DFT results

La2O7Zr2 pyrochlore
functional: hybrid DFT (HSE06)
theoretical E_g^dir: 5.60 eV

B20 RuGe (P213)
functional: DFT (r2SCAN)
theoretical E_g^dir: 0.29 eV
experimental value: band gap = 0.15 eV (B20 cubic, ceramic, electrical resistivity)

Ca2N3V (No. 15)
functional: hybrid DFT (HSE06)
theoretical E_g^dir: 2.82 eV

rock salt SeSr
functional: hybrid DFT (HSE06)
theoretical E_g^dir: 3.70 eV
experimental value: smallest direct gap = 4.47 eV (NaCl type, single crystal, 2 K, direct gap at X point)